compound; space group; system; functional; remark; result; experiment
P4/nmm BiOF(001) on P21/m HfSe3(001); -; -; r²SCAN+rVV10 with HSE06 band edges; this method missed its lab check; conduction offset (film less substrate) 1.69 eV; -
In2IrRh; P4/mmm; -; r2SCAN; -; "field gradient Vzz (Ir) -2.07 ×10²¹ V/m²; field gradient's asymmetry (Ir) 0.00; quadrupole coupling size (Ir) 40.9 MHz; highest NQR line (Ir) 20.4 MHz"; -
MoPt12In3; P4/mmm; -; r²SCAN + spin-orbit coupling; -; "orbital moments (spins along c, Mo) 0.047 μB; orbital moments (spins along a, Mo) 0.029 μB"; -
Nb2PtRh; P4/mmm; -; r2SCAN; -; "field gradient's asymmetry (Nb) 0.43; field gradient Vzz (Pt) -3.79 ×10²¹ V/m²; field gradient's asymmetry (Pt) 0.00"; -
Ti2Pd4Pt; C2/m; -; r2SCAN; -; "field gradient Vzz (Pt) -29.9 ×10²¹ V/m²; field gradient's asymmetry (Pt) 0.26"; -
SrLaMgTaO6; Pc; Li on Mg's site, in the growth that favours it most; r²SCAN with HSE06 band edges; further charges may be stable; formation energy with Fermi level at valence band top (charge +2) -0.24 eV; -
TiTaCuAu; P4mm; 197Au Mössbauer spectrum; r2SCAN; -; "quadrupole splitting (Au) -1.69 mm/s; field gradient Vzz (Au) -15.9 ×10²¹ V/m²; field gradient's asymmetry (Au) 0.00"; -
AgPt3Sn4Y2; P-4m2; -; r2SCAN; -; field gradient Vzz (Ag) -0.53 ×10²¹ V/m²; -
Fe2SiO4; R-3; at 300 K; r²SCAN+U; -; "lattice thermal conductivity 9.6 W/(m K); isotopically pure lattice thermal conductivity 9.6 W/(m K); lattice thermal conductivity in 100 nm grains 6.9 W/(m K); lattice thermal diffusivity 3.2 mm²/s; heat capacity weighted anharmonic linewidth percent of frequency 1.6"; Fe2SiO4 (Pnma): thermal conductivity = 3 W/(m K) (polycrystal, 94% dense, 295 K, quoted from Takeda et al.)
CdCu2S2Se2Si; C2; Se vacancy defect; HSE06; -; "transition level above valence band (+2/0) 0.24 eV; transition level below conduction band (+2/0) 1.62 eV; transition level above valence band (0/-1) 1.80 eV; transition level below conduction band (0/-1) 0.07 eV"; -
MgO4Os; Cmmm; -; r2SCAN; -; "field gradient Vzz (Os) -8.78 ×10²¹ V/m²; field gradient's asymmetry (Os) 0.22"; -
C2IrY; Amm2; 193Ir Mössbauer spectroscopy; r2SCAN; -; "quadrupole splitting (Ir) 9.01 mm/s; field gradient Vzz (Ir) 58.1 ×10²¹ V/m²; field gradient's asymmetry (Ir) 0.18"; -
SiO2(100) (I-42d) with a NiAl(110) overlayer; -; -; r²SCAN+rVV10; -; interface dipole -0.10 eV; -
CaIr2V2; I4/mmm; -; r2SCAN; The state that began with all its spins parallel has lost its moments, and lies 22 meV per spin above this order in r2SCAN, which is far less than parallel spins do in the model. So its spins don't follow the model, and none of these values can be relied on; "Neel temperature 402 K; Curie Weiss temperature -110 K; fastest magnon speed 76 km/s"; -
Ca5AuZn4; P4/mmm; 197Au Mössbauer spectrum; r2SCAN; -; "quadrupole splitting (Au) -0.54 mm/s; field gradient Vzz (Au) -5.13 ×10²¹ V/m²; field gradient's asymmetry (Au) 0.00"; -
LaLuO3(100) with an YPd3(110) overlayer; -; -; r²SCAN+rVV10; -; interface dipole 0.87 eV; -
HfTiZn4; Pmmm; -; r2SCAN; -; slowest magnon speed 14 km/s; -
NdTe3; Cmcm; -; r²SCAN+rVV10; -; daylight through a 10 nm film 57 %; -
CuPtZr2; Amm2; -; r2SCAN; -; "plasma frequency 3.13 eV; rms Fermi velocity 3.22 ×10⁵ m/s; resistivity times mean free path 17.6 ×10⁻¹⁶ Ω m²; lowest plasma frequency 2.36 eV; highest plasma frequency 4.00 eV; resistivity times mean free path along best axis 11.3 ×10⁻¹⁶ Ω m²"; -
HNdO5S; P21/c; interstitial O; r²SCAN with HSE06 band edges; 4f levels left out; "transition level above valence band (0/-2) 3.35 eV; transition level below conduction band (0/-2) 4.03 eV"; -
Ba3AsS; P21/m; -; r²SCAN+rVV10; -; "nearest neighbours (Ba–S) 3.14 Å; nearest neighbours (Ba–As) 3.32 Å"; -
Cs2Sc2Te6U; C2/m; -; r²SCAN+rVV10 shifted to the HSE06 gap; -; "refractive index at 589 nm (perpendicular to the ab plane) 2.48; refractive index at 589 nm (at 31° from a) 2.78; refractive index at 589 nm (at 31° from b) 2.96"; -
HfCl2; P21/m; -; r²SCAN+rVV10 shifted to the HSE06 gap; -; refractive index at 589 nm 2.42; -
YZrNi10; Pmmm; -; r²SCAN + spin-orbit coupling; -; "magnetic anisotropy constant 0.18 MJ/m³; magnetic anisotropy energy 0.017 meV per magnetic atom; magnetic anisotropy field 1.8 T; magnetic hardness parameter 1.87; bound on the energy product 13 kJ/m³"; -
C; Fd-3m; As–As defect pair (As_{C}–As_{C}); HSE06; As_C–As_C(0) is lower with its parts further apart; binding energy (positive if they attract) (between neutral defects) -0.37 eV; -
Ti0.9La0.1O1.95/4H-SiC gate stack; -; -; r²SCAN with hybrid band edges; "a learned potential made the glass; this method failed a lab check: barrier for electrons"; electron barrier -0.31 eV; -
Ba(OH)Br·2H2O; P4/nmm; free holes; HSE06 + spin-orbit coupling; -; "Seebeck coefficient at 600 K (doping 1e+18 per cm³) 752 μV/K; Seebeck coefficient at 600 K (doping 1e+19 per cm³) 554 μV/K; Seebeck coefficient at 600 K (doping 1e+20 per cm³) 357 μV/K; Seebeck coefficient at 600 K (doping 1e+21 per cm³) 170 μV/K"; -
GaInO5Zn2; P63/mmc; electrons in the conduction band; HSE06 + spin-orbit coupling; -; "highest power factor over relaxation time (600 K) 5.8 ×10¹⁰ W/(m K² s); highest power factor over relaxation time (900 K) 10 ×10¹⁰ W/(m K² s)"; -
Ba2O16Zr7; R-3; Ba on the Zr site, site 18f at 0.0 0.37 0.88, in the growth that favours it most; r²SCAN with HSE06 band edges; further charges may be stable; formation energy with Fermi level in mid gap 2.48 eV; -
FePtRuTa; Pmmm; -; r²SCAN + spin-orbit coupling; -; "magnetic anisotropy constant 0.99 MJ/m³; magnetic anisotropy energy 0.36 meV per magnetic atom; magnetic anisotropy field 4.6 T; magnetic hardness parameter 2.06; bound on the energy product 59 kJ/m³"; -
Ba3Bi2O9Sr; P-3m1; -; HSE06 + spin-orbit coupling; -; undoped carriers of each sign (900 K) 1.6e+16 per cm³; -
Be2MgTe3; Cc; -; r²SCAN and r²SCAN+rVV10; signs depend on the cell's orientation; "Pockels coefficient (r42) -0.19 pm/V; Pockels coefficient (r53) 0.07 pm/V; Pockels coefficient (r31) -0.06 pm/V; Pockels coefficient (r33) -0.01 pm/V"; -